DFT results

monoclinic barium uranium silver sulfide (Ba2UAg2S5) (space group C2/m) by optB88-vdW+U+SOC => average electron effective mass 0.51 m0
In7GaTe3Se5 (space group P3m1), at 3 GPa by rev-vdW-DF2 => V/N 28.9 Å3/atom
orthorhombic intermetallic CoPd4In (space group Cmmm) by vdW-DF-cx (remark: doubtful: it includes the strain energy of another functional's geometry) => heat of formation -0.13 eV atom⁻¹
trigonal disodium hexafluorotitanate (space group P-31m) by HSE06 hybrid DFT => computed band gap 7.13 eV
orthorhombic In5BSb6 (space group C222) by PET-MAD-S 1.6 (machine-learned potential) => V/N 31.4 Å3/atom
hexagonal intermetallic Mg6AgGa2 (space group P-62m) by DFT (PBEsol) => bulk elastic modulus 51 GPa
trirutile lithium hexafluorotitanate, (100) biaxial strain, ε = +1.6% by GW (G0W0 from r²SCAN) => computed direct gap Eg,dir 8.781 eV
orthorhombic intermetallic Zr3V (space group Cmcm) by PET-OMat-S (machine-learned potential) => heat of formation 0.11 eV atom⁻¹
CaScPd2As2 (space group P-3m1) by PET-OMat-S (machine-learned potential) => V/N 19.5 Å3/atom
hexagonal iron monoboride (space group P-6m2), +1.5% strain along [1-100], no Poisson relaxation by mBEEF => electronic density of states near the Fermi level (within about 0.2 eV) 0.409 states/eV per atom, mean Fermi velocity ⟨vF⟩ 3.873 10⁵ m/s, energy relative to the unstrained structure 2.613 meV per atom, axial stress under uniaxial loading (tensile positive) 7.208 GPa
chalcopyrite magnesium germanium diphosphide, P = 6 GPa by PET-MAD-S 1.6 (machine-learned potential) => V/N 20.5 Å3/atom
rhombohedral niobium molybdenum lead germanide (Nb3Mo3PbGe) (space group R3), [0001] axis strained uniaxially by +3% by DFT (PBEsol) => V/N 16.8 Å3/atom
tetragonal NaAgTlPO4 (space group I-4), keeping the KNaTlPO4 lattice by HLE17 => computed band gap 3.71 eV
hexagonal scandium monoarsenide (space group P63/mmc) by OFR2 => V/N 20.7 Å3/atom [experiment: ScAs (Fm-3m): volume 20.39 Å³/atom (diffraction)]
massicot (plumbous oxide) by MGGAC => average electron effective mass 0.33 m0
tetragonal platinum cobalt germanide (PtCo2Ge2) (space group P4/mbm) by r2SCAN meta-GGA => electronic density of states near the Fermi level (within about 0.2 eV) 0.617 states/eV per atom
tetragonal strontium nickel zinc germanide (Sr2Ni3ZnGe4) (space group P-4m2) by SevenNet-l3i5 (machine-learned potential) => heat of formation -0.47 eV atom⁻¹
rock-salt yttrium(III) nitride (space group Fm-3m), [001] axis strained uniaxially by +1.5% by MACE-MPA-0 (machine-learned potential) => energy relative to the unstrained structure 2.675 meV per atom, axial stress under uniaxial loading (tensile positive) 3.774 GPa
MoIr8 (space group I4/mmm) by SevenNet-0 (machine-learned potential) => bulk elastic modulus 320 GPa
cubic lithium gallium nitride (space group Ia-3) by DFT (PBEsol) => εs 11.5
tetragonal cesium manganese fluoride (Cs2MnF5) (space group P4/mmm), under biaxial strain of +1.5% in the (001) plane, other dimensions fixed by DFT-LDA (remark: not the ground state) => largest single-site spin moment (m_max) 3.547 Bohr magnetons, spin-orbit-induced magnetic anisotropy energy (positive for an easy axis) 0.169 meV per atom, MAE density (easy axis if positive) 1.345 MJ/m³, orbital magnetic moment of the most magnetic element -0.024 Bohr magnetons, energy relative to the unstrained structure 0.808 meV per atom, mean in-plane normal stress in the tension-positive convention 0.763 GPa
orthorhombic niobium boride (Nb5B6) (space group Cmmm), under biaxial strain of +1% in the (001) plane, other dimensions fixed by r2SCAN meta-GGA => electronic density of states near the Fermi level (within about 0.4 eV) 0.279 states/eV per atom, energy relative to the unstrained structure 4.428 meV per atom, mean in-plane normal stress in the tension-positive convention 6.561 GPa
LaMnSiN (space group P4/nmm), no spin by HSE12 => computed band gap 0.00 eV
trigonal intermetallic Fe2Pt7 (space group P-31m) by MACE-MPA-0 (machine-learned potential) => elastic constant C44 68.63 GPa, ν (Hill average) 0.355, longitudinal sound velocity vl (polycrystalline) 4.309 km s⁻¹, S-wave velocity of the polycrystalline material 2.045 km s⁻¹, ΘD (elastic) 277.4 K